PBE gives the (110) surface of ScVSi4 (space group No. 22) (film 6.2 angstroms in thickness) (remark: doubtful: it includes the strain energy of another functional's geometry) a surface energy σ of 1.81 J m⁻².
SCAN gives the neutral O self-interstitial (O_{i}) in o-HfO2 (space group No. 29) (24-site supercell, μ_Hf at the Hf-rich limit) (remark: doubtful: it includes the strain energy of another functional's geometry) a defect formation energy of 7.57 eV.
r2SCAN gives a slab cut parallel to the (001) plane of YSb (approximately 9 Å thick) an electron work function of 3.82 eV.
r2SCAN predicts that the (110) surface of ZrTiO4 (space group No. 12) (film 7.4 angstroms in thickness) has a nearest-neighbor distance averaged over all atoms of 1.868 Å, a height difference between the highest and lowest nuclei in the film of 6.511 Å and a minimum atomic pair distance r_min of 1.745 Å.
When GaSe (R3m) is measured, the band gap is 3.5 eV (film, doped, 1 layer, 77 K, Scanning tunnelling spectroscopy). HSE06@PBE gives a two-dimensional (2D) nanosheet of γ-GaSe (space group No. 160) (2-layer) a theoretical band gap of 2.23 eV.
LDA gives a sheet of VPBr (space group P63mc) (2 layers) (remark: doubtful) an electron work function of 4.15 eV.
MACE-MPA-0+D3(BJ) (machine-learned potential) gives Mg2Cd6Se4TeS3 (space group Cm) a ΔEf of -0.75 eV per atom.
PBE predicts that Mg substituting for Cu (Mg_{Cu}) in LaCuOS (space group No. 67) (+0.5% equibiaxial strain parallel to (110), Mg doping level 25%) (remark: doubtful: the moment doesn't fit the electron count, so bands are partly filled on this k-mesh) has a total magnetic moment per cell of 0.590 Bohr magnetons and a maximum local spin moment of 0.036 Bohr magnetons.
CHGNet 0.3.0 (machine-learned potential) predicts that Ti3Ni3O8 (space group No. 166) has a Hill shear modulus of 24.38 GPa, a VRH-averaged elastic modulus E of 69.13 GPa, a single-crystal elastic constant C11 of 186.8 GPa, a single-crystal elastic constant C12 of 114.2 GPa, a single-crystal elastic constant C13 of 116.4 GPa and a single-crystal elastic constant C33 of 191.3 GPa.
revPBE+D3(BJ) gives the (11-20) surface of MgCdSe2 (space group No. 160) (film 8.5 angstroms in thickness) a theoretical band gap of 2.12 eV.
PBE gives the (10-11) surface of C (space group No. 148) (H-passivated thin film, t = 10.2 Å) an ionisation energy of 4.07 eV.
r2SCAN predicts that Na4MoWO8 (space group No. 216) has a V/N of 13.4 Å³/atom.
PBE+D3 predicts that Cs substituting for Ba (Cs_{Ba}) in BaTe2 (space group No. 140) (25% Cs doping) has a theoretical widest band gap in the vicinity of the Fermi level of 0.500 eV and a theoretical HOMO-LUMO energy gap ΔEHL of 0.000 eV.
PBEsol gives the (001) surface of rock salt MgSe (film 13.6 angstroms in thickness) an ionisation energy of 5.30 eV.
r²SCAN+D3(BJ) gives a neutral Si monovacancy (V_{Si}) in chalcopyrite BeSiAs2 (32-atom supercell, referenced to the pure elements) (remark: doubtful: it includes the strain energy of another functional's geometry) a defect formation energy of 2.94 eV.
rev-vdW-DF2 gives In substituting for Sn (In_{Sn}) in SnMoSe4 (space group No. 187) (substitution level 1/4) a density of states within about 0.4 eV of the Fermi energy of 0.300 states/eV per atom.